{"compound": "BiSb5Te9", "space_group": "P3m1, trigonal", "system": "on the lattice of InSb5Te9", "method": "r2SCAN+D3(BJ)", "c33 [GPa]": 41.26, "c44 [GPa]": 26.18, "Poisson's ratio from the Hill-averaged bulk and shear moduli": 0.239}
{"compound": "PuIn3", "space_group": "Pm-3m, cubic", "method": "HSEsol", "net spin moment [μB per atom]": 0.06}
{"compound": "La2Rh3Cd", "space_group": "R-3m, rhombohedral", "method": "DFT-HSE06", "c33 [GPa]": 222.4, "c44 [GPa]": 26.90, "Poisson's ratio from the Hill-averaged bulk and shear moduli": 0.349, "aggregate compressional wave velocity V_P [km s⁻¹]": 3.918, "polycrystalline shear wave velocity [km s⁻¹]": 1.888, "elastic-constant Debye temperature T_D [K]": 231.9}
{"compound": "NaInAs", "space_group": "C2/m, monoclinic", "method": "DFT (LDA)", "remark": "doubtful: the gap is so narrow that the bands may be crossed or inverted", "calculated minimum direct energy gap [eV]": 0.158}
{"compound": "beta-TiIr", "space_group": "Pm-3m, cubic", "system": "at 12 GPa", "method": "DFT-r2SCAN", "remark": "doubtful", "mean Fermi speed [10⁵ m/s]": 3.041}
{"compound": "Hf2Cu2PbSiAs2", "space_group": "P-4m2, tetragonal", "system": "on the lattice of Hf2Cu2GeSiAs2", "method": "PET-OMat-S (machine-learned potential)", "G_VRH [GPa]": 66.53, "Hill-averaged Young's modulus [GPa]": 175.5, "c11 [GPa]": 266.7, "c12 [GPa]": 151.7, "c13 [GPa]": 108.1, "c33 [GPa]": 211.0}
{"compound": "PuAs", "space_group": "Fm-3m, cubic", "method": "DFT-PBEsol", "c12 [GPa]": 10.38, "c44 [GPa]": 27.04, "largest single-site spin moment (m_max) [μB]": 4.907, "Poisson's ratio from the Hill-averaged bulk and shear moduli": 0.255, "aggregate compressional wave velocity V_P [km s⁻¹]": 3.695, "polycrystalline shear wave velocity [km s⁻¹]": 2.118, "measured": "ordered moment = 0.75 μB (single crystal, for Pu, neutron diffraction)"}
{"compound": "Ni3In", "space_group": "P63/mmc, hexagonal", "system": "-2.4% uniaxial strain along [0001]", "method": "DFT-HSE06", "calculated band gap [eV]": 0.00, "measured": "unstrained Ni3In (P63/mmc): band gap = 0 eV (a metal, no gap)"}